r2SCAN meta-GGA predicts that BaZnOS (space group P6<sub>3</sub>mc) has a V/N of 21.5 Å^3/atom. Experiment gives BaZnOS (Cmcm) a volume of 19.47 Å³/atom (240 K, diffraction).

r2SCANh predicts that IrAsSe (space group P2<sub>1</sub>3) has a V/N of 17.6 Å^3/atom.